First-principles data

Within HSE06, MnTl12 (Im-3) is found to have an electronic density of states near the Fermi level (within about 0.4 eV) of 0.464 states/eV per atom, a spin polarization around the Fermi energy of -5.53 % and a largest local magnetic moment (spin contribution) of 4.855 Bohr magnetons.
Within PBEsol, YAuOSe (P4/nmm) is found to have an average volume per atom of 17.7 Å3/atom.
Within PBEsol0, Y2CS (R3m) is found to have a calculated band gap of 1.72 eV.
SrPbHf2O6 (Imm2) ([001] axis strained uniaxially by -1%) was studied in HLE17, where its calculated minimum direct energy gap equals 4.399 eV.
Fr5HCl4 (I4/m) was studied in mBEEF, where its calculated minimum direct energy gap equals 3.545 eV.
Hf2S (P-3m1) was studied in r2SCAN, where its lattice parameter a equals 3.420 Å, its lattice parameter c equals 5.678 Å, its D_calc equals 11.23 g/cm^3 and its mean distance to the closest neighbouring atom equals 2.584 Å. Experimentally, Hf2S (P63/mmc) has a density of 11 g/cm³ (x-ray).
Within LDA, Cs2Mg2Si2O7 (P-31m) (remark: doubtful: it includes the strain energy of another functional's geometry) is found to have a ΔE_f of -2.84 eV per atom.
CaNi2Ge2 (I4/mmm) was studied in r2SCAN, where its room-temperature resistivity equals 18.4 uOhm cm.
AlZr3 (P-6m2) was studied in r2SCAN, where its D_calc equals 5.675 g/cm^3, its mean distance to the closest neighbouring atom equals 3.066 Å, its lattice parameter a equals 3.185 Å, its lattice parameter c equals 10.02 Å and its avg. NN distance at the Al site (12 neighbors) equals 3.106 Å. In the lab, AlZr3 (Pm-3m) shows a density of 5.971 g/cm³ (X-ray density).
SnGe (Pmma) was studied in LAK, where its calculated band gap equals 0.00 eV.
MgSe2 (R-3m) was studied in PET-OMat-S (machine-learned potential) (remark: without LO-TO splitting), where its maximum zone-center phonon frequency (no LO-TO splitting) equals 266 cm⁻¹.
In2Al4P3As3 (P3m1) was studied in r2SCAN+SOC (remark: doubtful: it includes the strain energy of another functional's geometry), where its ΔE_f equals -0.56 eV per atom.
Within LDA, CdSc2O (R3m) is found to have an average volume per atom of 15.6 Å3/atom.
Within PET-MAD-S 1.6 (machine-learned potential), Sc4AuIn3 (P4/mmm) is found to have a shear modulus (VRH average) of 33.17 GPa, an isotropic Young's modulus in the Voigt–Reuss–Hill (VRH) scheme of 85.04 GPa, a single-crystal elastic constant C11 of 102.9 GPa, a single-crystal elastic constant C12 of 27.53 GPa, a single-crystal elastic constant C13 of 58.49 GPa and a single-crystal elastic constant C33 of 97.12 GPa.
Ti7Ge (Pm-3) was studied in BEEF-vdW, where its ΔE_f equals -0.14 eV per atom.
PdNi2Sn4 (R-3m) (P = 12 GPa) was studied in MACE-MPA-0 (machine-learned potential), where its average volume per atom equals 17.9 Å3/atom.
InGa3P2Sb2 (Pm) ([100] axis strained uniaxially by -4.5%) was studied in PBEsol (remark: without LO-TO splitting), where its maximum zone-center phonon frequency (no LO-TO splitting) equals 356 cm⁻¹.
FePdCu2 (P4mm) (+2% uniaxial strain along [100]) was studied in LDA, where its electronic density of states near the Fermi level (within about 0.2 eV) equals 0.664 states/eV per atom, its average Fermi velocity equals 3.850 10⁵ m/s, its spin polarization around the Fermi energy equals -48.17 % and its largest local magnetic moment (spin contribution) equals 2.681 Bohr magnetons.
Within DD-PBE0+SOC, BaSnS2 (Pm) is found to have a calculated minimum direct energy gap of 1.364 eV. In the lab, BaSnS2 (monoclinic, P21/c) shows a band gap of 2.4 eV.
Sc2Al2BiSb (I4mm) was studied in PET-OMat-S (machine-learned potential), where its average volume per atom equals 22.8 Å3/atom.
Within DD-RSH-CAM, CaAlGaSe4 (Ama2) is found to have a calculated band gap of 3.88 eV.
Within HSE06, cubic SnTe ([110] axis strained uniaxially by +3%) is found to have an average volume per atom of 32.4 Å3/atom. Experiment gives unstrained SnTe (Fm-3m) a volume of 31.55 Å³/atom (diffraction).
HgZn4SeTe4 (Cm) (-0.75% biaxial strain in the (001) plane) was studied in PET-OMAD-S (machine-learned potential) (remark: without LO-TO splitting), where its maximum zone-center phonon frequency (no LO-TO splitting) equals 209 cm⁻¹.
Within r2SCAN, BaLaSn2O6 (Fm-3m) is found to have a D_calc of 6.966 g/cm^3, a mean distance to the closest neighbouring atom of 2.259 Å, a lattice parameter a of 8.346 Å and an avg. NN distance at the Sn site (6 neighbors) of 2.086 Å.